Computed values

Formula  Space group  Case  Functional  Volume [Å³/atom]  lab value
HfZrTi2Se2Te6  Pm  2/2 superlattice  rev-vdW-DF2  27.0  -
tantalum niobium telluride Ta3Nb3Te2  R32  1/1 superlattice  PET-MAD-S 1.6 (machine-learned potential)  18.2  -
Nb4Mn3Fe  Pmmm  -  PET-OMat-S (machine-learned potential)  14.5  -
zirconium tin oxide ZrSnO4  P-4m2  1/1 superlattice  PET-MAD-S 1.6 (machine-learned potential)  11.4  -
CoRuCuAl2 intermetallic  P4mm  1/1 superlattice  r²SCAN  12.3  -
zirconium titanium telluride ZrTiTe4  C2/m  -  r²SCAN+D3(BJ)  28.9  -
Ga4Se3STe2  Cm  -  SevenNet-l3i5 (machine-learned potential)  29.6  -
PtAuNiGa intermetallic  P4/nmm  1/1 superlattice  SevenNet-l3i5 (machine-learned potential)  15.2  -
hafnium indium gallium carbide Hf4InGaC2  R-3m  1/1 superlattice  HSE  16.9  -
La2Rh2Pd2BiSbAs2  P2_1/m  2/2 superlattice  GGA-PBEsol  20.6  -
Zr3Ti3Sn2 intermetallic  P-6m2  1/1 superlattice  SCAN  20.1  -
Ti2Si  I4/mcm  -  HSE03  15.3  -
PdPtTe2  P-6m2  2 + 2 superlattice  SevenNet-l3i5 (machine-learned potential)  22.4  -
yttrium copper silver oxide Y2CuAgO4  P-3m1  2/2 superlattice  MACE-MPA-0 (machine-learned potential)  16.6  -
InSn intermetallic  P4/mmm  1/1 superlattice  WC  26.4  -
CoNi4Ir7 intermetallic  Cmmm  -  r²SCAN  12.7  -
chalcopyrite CuInSe2  -  -  GGA-PBEsol  24.1  volume 24.26 Å³/atom (diffraction)
CrFeIr6 intermetallic  P4/mmm  1/1 superlattice  SevenNet-0 (machine-learned potential)  13.9  -
niobium molybdenum carbide Nb2Mo2C3  R3m  4/4 superlattice  r²SCAN  11.9  -
CeCoSiH  P4/nmm  -  r²SCAN  14.2  -
vanadium iridium silicide VIr2Si3  R3m  -  GGA-PBEsol  15.3  -
3R-AgInO2  -  -  GGA-PBEsol  14.7  volume 14.63 Å³/atom (diffraction)
tantalum niobium nitride TaNbN2  Pmma  1/1 superlattice  GGA-PBEsol  10.4  -
yttrium lutetium bismuth oxide YLuBiO2  Cmmm  1/1 superlattice  DFT-LDA  18.5  -